{"formula": "Mg₂Pt₄B", "sg": "Cmmm, no. 65", "case": "-3% biaxial strain in the (001) plane", "xc": "r2SCAN", "density of states within about 0.2 eV of the Fermi level [states/eV per atom]": 0.282, "energy relative to the unstrained cell [meV/atom]": 33.86, "mean in-plane stress, positive in tension [GPa]": -12.88}
{"formula": "La₂PdPtIn₂N₂", "sg": "P2₁/m, no. 11", "xc": "r2SCAN", "density of states within about 0.4 eV of the Fermi level [states/eV per atom]": 0.325}
{"formula": "CsCdAs3O6", "sg": "R3", "xc": "MACE-MPA-0 (machine-learned potential)", "elastic constant C44 [GPa]": 9.14, "Poisson's ratio (Hill average)": 0.315, "longitudinal speed of sound in a polycrystal [km/s]": 2.862, "transverse speed of sound in a polycrystal [km/s]": 1.486, "elastic Debye temperature [K]": 177.5}
{"formula": "MgSO", "sg": "Imm2, no. 44", "xc": "AFQMC", "cohesive energy [eV/atom]": 3.851}
{"formula": "Ge6SiC", "sg": "P3m1", "case": "-3.6% biaxial strain in the (0001) plane", "xc": "N12", "density of states within about 0.2 eV of the Fermi level [states/eV per atom]": 0.087, "energy relative to the unstrained cell [meV/atom]": 32.01, "mean in-plane stress, positive in tension [GPa]": -7.535}
{"formula": "RaSnCl₆", "sg": "R3̄, no. 148", "xc": "HSE06", "lattice constant a [Å]": 9.619, "lattice constant c [Å]": 8.469, "density [g/cm³]": 4.092, "mean distance to the nearest neighbour [Å]": 2.558}
{"formula": "CrFe2Ni5", "sg": "I4/mmm", "xc": "r2SCAN", "remark": "doubtful: it relaxed to a cell whose proportions differ from the given one's by over 8%", "density of states within about 0.2 eV of the Fermi level [states/eV per atom]": 0.696, "spin polarisation near the Fermi level [%]": -21.88, "largest spin moment on one atom [μB]": 3.158}
{"formula": "ZrIr2Pt", "sg": "P4/mmm", "xc": "OFR2", "volume [Å³/atom]": 15.5}
{"formula": "KLuTe₂", "sg": "P6₃/mmc, no. 194", "xc": "PBEsol", "elastic Debye temperature [K]": 184.4}
{"formula": "Zr₂NiSbP", "sg": "P6₃/mmc, no. 194", "case": "+1.2% biaxial strain in the (0001) plane", "xc": "PBEsol", "density of states within about 0.2 eV of the Fermi level [states/eV per atom]": 0.520, "energy relative to the unstrained cell [meV/atom]": 2.098, "mean in-plane stress, positive in tension [GPa]": 1.913}
{"formula": "PaRu2In", "sg": "Fm-3m", "case": "+1.6% biaxial strain in the (001) plane", "xc": "PBEsol", "remark": "doubtful: the average over energy may be far from the value at the Fermi level itself, and can even change the other way", "density of states within about 0.2 eV of the Fermi level [states/eV per atom]": 0.853, "mean Fermi velocity [10⁵ m/s]": 1.721}
{"formula": "C₄H₅N₃S", "sg": "P1̄, no. 2", "xc": "r2SCAN+D3(BJ)", "formation energy [eV/atom]": -0.04}
{"formula": "MnGa₄", "sg": "Im3̄m, no. 229", "case": "-1% biaxial strain in the (110) plane", "xc": "PBEsol", "remark": "not the ground state", "density of states within about 0.2 eV of the Fermi level [states/eV per atom]": 0.444, "spin polarisation near the Fermi level [%]": 43.74, "largest spin moment on one atom [μB]": 0.566, "magnetocrystalline anisotropy (positive for an easy axis) [meV/atom]": 0.000, "magnetocrystalline anisotropy per volume (positive for an easy axis) [MJ/m³]": -0.002, "orbital moment of the most magnetic element [μB]": -0.005, "measured": "MnGa4 (Im-3m): ordered moment = 0.8 μB (for Mn, at 1.5 K, by neutron powder diffraction, on a polycrystal)"}
{"formula": "WHf₃S₄Se₄", "sg": "Cc, no. 9", "xc": "PBEsol", "formation energy [eV/atom]": -1.15}
{"formula": "manganese(II) perrhenate", "sg": "P3̄m1, no. 164", "xc": "OFR2", "remark": "not the ground state", "magnetic moment [μB/atom]": 0.45}
{"formula": "In3AsS3", "sg": "Cm", "case": "-0.75% biaxial strain in the (010) plane", "xc": "MACE-MPA-0 (machine-learned potential)", "energy relative to the unstrained cell [meV/atom]": 0.598, "mean in-plane stress, positive in tension [GPa]": -0.444}
{"formula": "V6WPd", "sg": "I4/mmm", "xc": "AM05", "density of states within about 0.2 eV of the Fermi level [states/eV per atom]": 0.825}
{"formula": "K₅H₄Br", "sg": "R3̄m, no. 166", "xc": "PET-MAD-S 1.6 (machine-learned potential)", "formation energy [eV/atom]": -0.63}
{"formula": "TaSnS₂Se₂", "sg": "P3̄m1, no. 164", "xc": "r2SCAN+rVV10", "volume [Å³/atom]": 22.6}
{"formula": "CdCl2-type cobalt chloride", "xc": "r2SCAN+rVV10", "bulk modulus [GPa]": 30, "measured": "bulk modulus = 22.9 GPa"}
{"formula": "SrMg4Ge3", "sg": "P4/mmm", "xc": "MACE-MPA-0 (machine-learned potential)", "formation energy [eV/atom]": -0.39}
{"formula": "Sn₆Si₃C", "sg": "I4̄m2, no. 119", "case": "at 2 GPa", "xc": "r2SCAN", "volume [Å³/atom]": 25.4}
{"formula": "C6Cl2N2S4", "sg": "P21/c", "xc": "HLE16", "calculated band gap [eV]": 1.12}
{"formula": "CaMn2P2", "sg": "I4/mmm", "case": "+0.5% biaxial strain in the (001) plane", "xc": "PBEsol", "density of states within about 0.2 eV of the Fermi level [states/eV per atom]": 0.731, "spin polarisation near the Fermi level [%]": -39.31, "largest spin moment on one atom [μB]": 1.026, "magnetocrystalline anisotropy (positive for an easy axis) [meV/atom]": 0.046, "magnetocrystalline anisotropy per volume (positive for an easy axis) [MJ/m³]": 0.506, "orbital moment of the most magnetic element [μB]": 0.010, "measured": "unstrained CaMn2P2 (P-3m1): ordered moment = 4.2 μB (single crystal, for Mn, 6 K, single-crystal neutron diffraction)"}
{"formula": "Ca3Cd4In2", "sg": "C2/m", "case": "on the lattice of Ca3Ag4In2", "xc": "PBEsol", "density of states within about 0.2 eV of the Fermi level [states/eV per atom]": 0.396}
{"formula": "C₁₈H₁₀F₃NO₆S₄", "sg": "P1̄, no. 2", "case": "at 3 GPa", "xc": "PET-OMat-S+D3(BJ) (machine-learned potential)", "lowest optical phonon at the zone centre (negative if imaginary) [cm⁻¹]": 37.95}
{"formula": "RuCu₃Al₅", "sg": "I4̄m2, no. 119", "case": "+2.4% uniaxial strain along [100]", "xc": "r2SCAN+rVV10", "calculated band gap [eV]": 0.00}
{"formula": "La₆BiSbS₆", "sg": "Cm, no. 8", "xc": "r2SCAN", "electron effective mass [m_e]": 0.51}
{"formula": "Fe₃CoPtNi₇", "sg": "Pmmm, no. 47", "case": "+1% biaxial strain in the (001) plane", "xc": "MACE-MPA-0 (machine-learned potential)", "energy relative to the unstrained cell [meV/atom]": 1.915, "mean in-plane stress, positive in tension [GPa]": 2.562}
{"formula": "TaAl₂", "sg": "Pnma, no. 62", "xc": "AM05", "density of states within about 0.4 eV of the Fermi level [states/eV per atom]": 0.403}
{"formula": "CaK₂I₄", "sg": "C2/m, no. 12", "xc": "r2SCAN", "formation energy [eV/atom]": -1.89}
{"formula": "Sc₄SbS₂", "sg": "Cmcm, no. 63", "case": "-1.5% biaxial strain in the (001) plane", "xc": "HISS", "volume [Å³/atom]": 19.8}